Computed values

Q: What does DFT-PBEsol give for the (100) orthorhombic yttrium chromite surface (t_film = 8.3 Å) (remark: not the ground state)?
A: The computed band gap is 0.31 eV.

Q: What does PBE+D3(BJ) give for the (100) surface of Ga3AsSb2 in I-4m2 (8.4 Å film)?
A: The computed band gap is 0.44 eV.

Q: What does GLLB-SC give for a (110) slab of InP (indium phosphide) (t_film = 6.3 Å)?
A: The computed band gap is 1.66 eV.
When bulk InP (zincblende, F-43m) is measured, the band gap is 1.34 eV (300 K, direct).

Q: What does DFT-HSE06 give for the (100) Sc4YN5 surface in C2/m (t_film = 14.1 Å)?
A: The computed band gap is 1.20 eV.

Q: What does DFT-PBE give for the (100) B19 PtMo surface (t_film = 4.5 Å)?
A: The computed band gap is 0.00 eV.

Q: What does PBEsol+D3(BJ) give for Sb2Se3 in Pnma?
A: The computed band gap is 0.76 eV.
In the lab, it shows a band gap of 1.2 eV (300 K).

Task: estimate the DFT-PBE result for the (010) NiMnP surface in Pnma (t_film = 3.4 Å).
Answer: computed band gap 0.00 eV

Task: estimate the DFT (LDA) result for TiAs2 in Pnnm.
Answer: computed band gap 0.00 eV

Q: What does HSE06@PBE give for corundum-type indium oxide in R-3c?
A: The computed band gap is 2.92 eV.
As measured, it has a band gap of 3.0 eV (corundum type, approximate).

Task: estimate the DFT-HSE06 result for baddeleyite-type hafnium oxide.
Answer: computed band gap 5.58 eV
When HfO2 (P21/c) is measured, the band gap is 5.9 eV.

Task: estimate the DFT-PBE result for ordered In0.5Ga0.5N in Pmc2_1.
Answer: computed band gap 0.63 eV
Experimentally, In0.5Ga0.5N (alloy, wurtzite, P63mc) has a band gap of 1.75 eV (film, 295 K, optical absorption).

Q: What does DFT-PBE give for a (110) slab of GaSb (gallium antimonide) (t_film = 8.8 Å)?
A: The computed band gap is 0.54 eV.
Measurements on bulk GaSb (zincblende, F-43m) find a band gap of 0.75 eV (300 K, direct).

Q: What does PW91 give for the (100) ZnMg5O6 surface in C2/m (t_film = 9.0 Å)?
A: The computed band gap is 1.69 eV.

Task: estimate the DFT-PBE result for Al2YLaO6 in I-42m.
Answer: computed band gap 3.71 eV

Q: What does HSE06@PBE give for the (100) Cd3SeTe2 surface in I-4m2 (t_film = 6.8 Å)?
A: The computed band gap is 2.07 eV.

Q: What does DFT (LDA) give for the (010) VTi2CN2 surface in Immm (t_film = 8.3 Å)?
A: The computed band gap is 0.00 eV.

Q: What does LAK give for ordered Ge0.25Sn0.5Si0.25O2 in P3?
A: The computed band gap is 3.16 eV.

Q: What does DFT-PBE give for Pb3Si2GeC6 in P31m?
A: The computed band gap is 0.52 eV.

Task: estimate the DFT-HSE06 result for rocksalt silver chloride in Fm-3m.
Answer: computed band gap 2.44 eV
In the lab, it shows a band gap of 3.0 eV.

Q: What does DFT-HSE06 give for BiSbI6 in R3?
A: The computed band gap is 2.75 eV.

Task: estimate the DFT-PBE result for the (110) surface of Heusler LiPd2Ge in Fm-3m (4.2 Å film).
Answer: computed band gap 0.00 eV
Experimentally, bulk LiPd2Ge (Fm-3m) has a band gap of 0 eV (a metal, no gap).

Q: What does DFT-r2SCAN give for GaNaTe2 in I4/mcm?
A: The computed band gap is 0.56 eV.

Q: What does DFT-r2SCAN give for Ga6P2NAs3 in P31m?
A: The computed band gap is 0.22 eV.

Q: What does HSE06@PBE give for Hf2ZrO6 in C222?
A: The computed band gap is 6.08 eV.

Q: What does HSE06@PBE give for BiAgKCsI5Br in Imm2?
A: The computed band gap is 1.39 eV.

Task: estimate the B3LYP result for Si (silicon).
Answer: computed band gap 1.88 eV
Experimentally, it has a band gap of 1.1 eV (bulk).

Q: What does DFT-PBEsol give for GaIn2PAs2 in P3m1?
A: The computed band gap is 0.00 eV.

Q: What does HSE06@PBE give for the (100) ordered Mg0.8Zn0.2S surface in C2/m (t_film = 5.3 Å)?
A: The computed band gap is 2.52 eV.

Task: estimate the r2SCAN+rVV10 result for the (010) AlTiAs surface in Fdd2 (t_film = 4.4 Å).
Answer: computed band gap 0.00 eV

Task: estimate the PBE0@PBE result for the (11-20) TaGaC2 surface in R3m (t_film = 5.2 Å).
Answer: computed band gap 1.43 eV

Q: What does HSEsol give for a (111) slab of ceria (CeO2) in Fm-3m (t_film = 9.5 Å)?
A: The computed band gap is 3.39 eV.
When bulk CeO2 (Fm-3m) is measured, the band gap is 3.15 eV.

Task: estimate the DFT-r2SCAN result for α-potassium bifluoride in I4/mcm.
Answer: computed band gap 8.01 eV